First-principles data

SrGeN2 [Pbca, no. 61] / DFT (r2SCAN) / cell volume per atom 15.3 Å3/atom
CoMn4N4 [I4/mmm, no. 139], neutral N vacancy / DFT (r2SCAN) / vacancy-induced Δμ_tot 0.70 μB
ErCuGe [P63mc, no. 186] / DFT (r2SCAN) / cell volume per atom 18.2 Å3/atom
Ti3TaC4 [I4/mmm, no. 139] / DFT (r2SCAN) / crystal density 7.44 g/cm^3 / formation energy with respect to competing phases -3 meV/atom / E_coh 7.53 eV/atom / electronic DOS g(EF) 0.22 per eV per atom
PbCu12Be5Ge6Se24 [C2] / hybrid DFT (HSE06) / cell volume per atom 21.2 Å3/atom
Nd7VO4Se8 [Pbam, no. 55], (120)-oriented surface / DFT (r2SCAN) (remark: perhaps lowered by a distortion) / γ_surf 0.72 J/m^2
NaBa7Sr16Fe16N32 [Pm, no. 6] / DFT (r2SCAN) / cell volume per atom 18.7 Å3/atom
Ca5As3 [P63/mcm, no. 193], (11-21)-oriented surface / r2SCAN+rVV10 / γ_surf 0.87 J/m^2
PbIF [P4/nmm, no. 129] / vdW-DF3-opt2 / magnetization M 0.00 μB/atom
rhombohedral LaAlO3 [R-3c] / evGW0 / calculated bandgap 6.44 eV; vs experiment: band gap = 5.6 eV (single crystal, optical measurement)
Zr2Co3Si [R-3m, no. 166] / DFT (r2SCAN) / shear modulus G 98 GPa / Young modulus 252 GPa
ZnBeO2 [Pmc21], (120) surface / DFT (r2SCAN) / γ_surf 1.17 J/m^2